{"compound": "Al₃AuCu₂O₆", "space_group": "P3̄m1", "method": "r2SCAN", "net moment [μB/atom]": 0.00}
{"compound": "Ir₃Ru₃V₂", "space_group": "P6̄m2", "method": "r2SCAN, from the Fermi surface", "mean plasma frequency [eV]": 3.96}
{"compound": "MgGeSb2", "space_group": "I-42d", "method": "RPBE", "remark": "−0.22 eV and −0.33 eV on other faces", "adsorption energy of O less that of CO by RPBE [eV]": -0.05}
{"compound": "IrSnTe", "space_group": "P2₁/c", "method": "QSGW with the vertex", "band gap by QSGW with the vertex [eV]": 0.25, "least direct gap by QSGW with the vertex [eV]": 0.62}
{"compound": "Zn4B6O13", "space_group": "I-43m", "experiment": "band gap 5.82 eV (powder, absorption spectroscopy)", "method": "HSE06", "calculated least direct gap [eV]": 5.64}
{"compound": "AuNb₂B₃", "space_group": "Cmcm", "method": "r2SCAN", "volume [Å³/atom]": 11.3}
{"compound": "PtGaSe", "space_group": "P213", "method": "r2SCAN+rVV10", "shear modulus [GPa]": 14, "Young's modulus [GPa]": 39}
{"compound": "Ca4Zn4As2Te3Se2", "space_group": "P-3m1", "method": "r2SCAN+rVV10", "volume [Å³/atom]": 25.5}
{"compound": "Ga₅Sc₃O₁₂", "space_group": "P2₁/m", "method": "HSE06", "net moment [μB/atom]": 0.00}
{"compound": "Al₇PtF₂₄", "space_group": "P1̄", "method": "r2SCAN0", "remark": "the magnetic order is undecided", "net moment [μB/atom]": 0.03}
{"compound": "Ir₈Ta₉Si₈", "space_group": "F4̄3m", "system": "spin-restricted", "method": "r2SCAN", "volume [Å³/atom]": 17.0}
{"compound": "K₄Rb₆Cs₄Si₄Te₃F₂₄", "space_group": "R3̄m", "method": "r2SCAN", "volume [Å³/atom]": 23.7}
{"compound": "GdFeO3-type lanthanum titanium trioxide", "experiment": "ordered moment 0.45 μB (for Ti, 10 K, G-type antiferromagnet, powder neutron diffraction); LaTiO3 (phase not stated): saturation moment per atom 0.0014 μB (4.2 K, weak ferromagnet)", "method": "r2SCAN", "largest atomic moment [μB]": 0.55, "magnetisation [T]": 0.00, "lead of parallel spins over the best other order [meV per magnetic atom]": -14}
{"compound": "GeSbI", "space_group": "R-3m", "method": "r2SCAN+D4", "net moment [μB/atom]": 0.00}
{"compound": "GeB39P40", "space_group": "P-4", "method": "r2SCAN+rVV10", "net moment [μB/atom]": 0.00}
{"compound": "Sn₄RuSr(114) surface", "space_group": "I4/mcm", "method": "r2SCAN", "surface energy [J/m2]": 0.70}